Calculated properties

crystal, space group, system, method, remark, result, measured
Mn₂SrSb₂, No. 109, -, r2SCAN, -, D_calc 5.16 g/cc; atomisation energy per atom 3.33 eV per atom, -
Li3OsO4, Fdd2, -, r2SCAN, -, formation energy per atom -1.75 eV per atom, -
KV2O4, Pnma, -, r2SCAN+U, -, mean atomic volume 11.0 Å³ per atom, -
Cu2GaBSe4, I-4, -, r2SCAN, -, D_calc 5.63 g/cc; energy above the lowest-energy combination of other phases 36 meV per atom; atomisation energy per atom 3.74 eV per atom, -
Pd₂LiH₂, No. 139, -, r2SCAN, -, D_calc 7.60 g/cc; atomisation energy per atom 3.17 eV per atom; density of states at the Fermi level 0.177 per eV per atom, -
CsFeO2, Ima2, "double counting: following, kelvin: 600", "PBEsol+DMFT at 600 K, paramagnetic", -, "DMFT bandgap Eg in the PM phase 3.8 eV; largest long-time local moment (z component, paramagnetic DMFT) 4.6 μB; largest unscreened (instantaneous) local moment along one axis within DMFT 4.66 μB", -
BeBrF, C2221, -, r2SCAN+rVV10, -, calculated band gap of the free-standing monolayer 6.54 eV, -
VFeCuO₅, No. 15, -, a study of an altermagnet's splitting in HSE06 (with r2SCAN+U's k-mesh correction), from a coarse k-mesh, average altermagnetic spin splitting (HSE06) 0.063 eV, -
CdMg₃Ba₂As₄, No. 21, -, r2SCAN+rVV10, -, net magnetization 0.00 Bohr magnetons per atom, -
LuYbNaF₆, No. 143, -, r2SCAN, -, D_calc 7.41 g/cc; energy above the lowest-energy combination of other phases -6 meV per atom; atomisation energy per atom 5.39 eV per atom, -
BeRu₂V, No. 225, -, r2SCAN, -, formation energy per atom -0.41 eV per atom, -
YInO3, P63/mmc, -, r2SCAN, -, D_calc 5.91 g/cc; energy above the lowest-energy combination of other phases 26 meV per atom; atomisation energy per atom 5.84 eV per atom, -
TaEuO₃, No. 221, -, r2SCAN, -, elastic shear modulus 79 GPa; Young's modulus (Y) 211 GPa, -
NiMnP, No. 62, -, r2SCAN+rVV10, -, maximum local moment m_max 3.39 μB; spontaneous magnetization 0.00 T; magnitude of the spin polarization at the Fermi level 0.0 %; FM stabilisation energy against the most favourable competing order -72 meV per magnetic atom, -
AlGaU, No. 191, -, r2SCAN, -, mean atomic volume 21.3 Å³ per atom, -
PdAl2Cl8, P21/c, -, r2SCAN+rVV10, -, mean atomic volume 26.7 Å³ per atom, volume 28.45 Å³/atom (diffraction)
SrNaSb, No. 189, -, r2SCAN, -, bulk modulus 31 GPa, -
spinel cadmium indate, No. 227, -, r2SCAN+U, -, D_calc 6.93 g/cc; energy above the lowest-energy combination of other phases -17 meV per atom, "density 6.92 g/cm³ (spinel, powder)"
K2SO4, P-3m1, -, HSE06, -, calculated min. direct gap 7.10 eV, -
PbK₉, No. 164, nonmagnetic calculation, r2SCAN, -, formation energy per atom -0.03 eV per atom, -
Nb₃CeO₉, No. 65, -, r2SCAN, -, D_calc 5.17 g/cc; energy above the lowest-energy combination of other phases 7 meV per atom; atomisation energy per atom 6.87 eV per atom; density of states at the Fermi level 0.14 per eV per atom, -
IrMnP, No. 62, -, r2SCAN, -, mean atomic volume 13.7 Å³ per atom, -
K₄Cs₅As₃, No. 164, -, r2SCAN+rVV10, -, formation energy per atom -0.47 eV per atom, -
Ni₂BaTeO₈, No. 1, -, r2SCAN+U, -, formation energy per atom -1.26 eV per atom, -